{"compound": "Au₄CuAgSn₆", "space_group": "P3m1, trigonal", "method": "DFT-PBE", "remark": "doubtful: it includes the strain energy of another functional's geometry", "energy of formation [eV per atom]": -0.11}
{"compound": "CdCl2-type CoCl₂", "space_group": "R3̄m, rhombohedral", "method": "DFT-HSE06", "calculated band gap [eV]": 4.17, "experiment": "optical gap 3.35 eV (single crystal, charge-transfer absorption edge)"}
{"compound": "LiCo₄PBi₂", "space_group": "P4/mmm, tetragonal", "method": "DFT-PBEsol", "density [g/cm³]": 7.589, "mean distance to the nearest neighbour [Å]": 2.363, "lattice constant a [Å]": 3.583, "lattice constant c [Å]": 11.79, "mean distance from the Co site to its 9 nearest neighbours [Å]": 2.471}
{"compound": "InGaBi2", "space_group": "P4/mmm", "system": "+1.5% biaxial strain in the (001) plane", "method": "DFT-PBE", "volume [Å³ per atom]": 28.5}
{"compound": "In2Ga3NAs4", "space_group": "R3m", "method": "DFT (LDA)", "energy of formation [eV per atom]": -0.20}
{"compound": "BaSr₂Mn₁₀O₁₇", "space_group": "R3̄m, rhombohedral", "method": "PBE+U", "lattice constant a [Å]": 5.908, "lattice constant c [Å]": 38.84}
{"compound": "SrSc₂TiO₆", "space_group": "Imm2, orthorhombic", "system": "keeping the BaSc₂TiO₆ lattice", "method": "DFT-PBEsol", "mean distance to the nearest neighbour [Å]": 1.974, "mean distance from the Sr site to its 5 nearest neighbours [Å]": 2.552}
{"compound": "ZrNb₂N₃", "space_group": "Immm, orthorhombic", "system": "keeping the TaNb₂N₃ lattice", "method": "DFT-PBE", "mean distance to the nearest neighbour [Å]": 2.187, "mean distance from the Zr site to its 6 nearest neighbours [Å]": 2.205}
{"compound": "CaPbHfTiO6", "space_group": "P-42c", "method": "revPBE", "remark": "doubtful: it includes the strain energy of another functional's geometry", "energy of formation [eV per atom]": -2.60}
{"compound": "SrCaScReO6", "space_group": "F-43m", "method": "LAK", "net moment [μB per atom]": 0.00}
{"compound": "HgMn₂SSe₂", "space_group": "Imm2, orthorhombic", "method": "MACE-MPA-0 (machine-learned potential)", "energy of formation [eV per atom]": -0.36}
{"compound": "ZrTiO₄", "space_group": "P4̄m2, tetragonal", "system": "under 6 GPa", "method": "DFT-PBEsol", "volume [Å³ per atom]": 10.1}
{"compound": "Pb₂ZrTiO₆", "space_group": "I4/m, tetragonal", "method": "WC", "hole mass (harmonic mean over directions) [m_e]": 0.750}
{"compound": "W₄S₅Te₃", "space_group": "Cm, monoclinic", "system": "under biaxial strain of -3.6% in the (100) plane", "method": "PBE0+D3(BJ)-ATM", "calculated band gap [eV]": 1.08}
{"compound": "CrTaS₄", "space_group": "P6̄m2, hexagonal", "system": "under 1 GPa", "method": "optB88-vdW", "volume [Å³ per atom]": 17.8}
{"compound": "ScTaO₄", "space_group": "I4̄m2, tetragonal", "method": "DFT-PBE", "hole mass (harmonic mean over directions) [m_e]": 2.119}
{"compound": "MnCoPtNi", "space_group": "Pmmm, orthorhombic", "system": "under biaxial strain of +1.5% in the (001) plane", "method": "DFT-PBE", "volume [Å³ per atom]": 12.9}
{"compound": "zincblende ZnTe", "method": "DFT-r2SCAN", "calculated smallest direct gap [eV]": 1.850, "experiment": "band gap 2.25 eV (zinc blende)"}
{"compound": "Co3V4Sn4", "space_group": "P3m1", "system": "on the lattice of Co3Ni4Sn4", "method": "revTPSS", "remark": "doubtful", "net moment [μB per atom]": 0.12}
{"compound": "ferroelectric orthorhombic HfO₂", "system": "[100] axis strained uniaxially by -1%", "method": "DFT-PBEsol", "volume [Å³ per atom]": 10.9, "experiment": "unstrained HfO2 (P21/c): volume 11.53 Å³/atom (diffraction)"}
{"compound": "BaPbSn2O6", "space_group": "P4/mmm", "system": "+1.6% biaxial strain in the (001) plane, other dimensions held", "method": "HSE06@PBE", "calculated smallest direct gap [eV]": 2.672}
{"compound": "CaHfO₃", "space_group": "Pm3̄m, cubic", "system": "keeping the CaTiO₃ lattice", "method": "DFT-PBE", "mean distance to the nearest neighbour [Å]": 2.104, "mean distance from the Hf site to its 6 nearest neighbours [Å]": 1.943}
{"compound": "PbCd2Te3", "space_group": "P3m1", "method": "PET-OMat-S (machine-learned potential)", "lowest optical phonon at the zone centre (negative if imaginary) [cm⁻¹]": 13.51}
{"compound": "TiZrN2", "space_group": "P4/mmm", "method": "PET-OMat-S (machine-learned potential)", "shear modulus (Hill average) [GPa]": 134.7, "Young's modulus (Hill average) [GPa]": 343.5, "elastic constant C11 [GPa]": 425.9, "elastic constant C12 [GPa]": 202.5, "elastic constant C13 [GPa]": 133.1, "elastic constant C33 [GPa]": 503.6}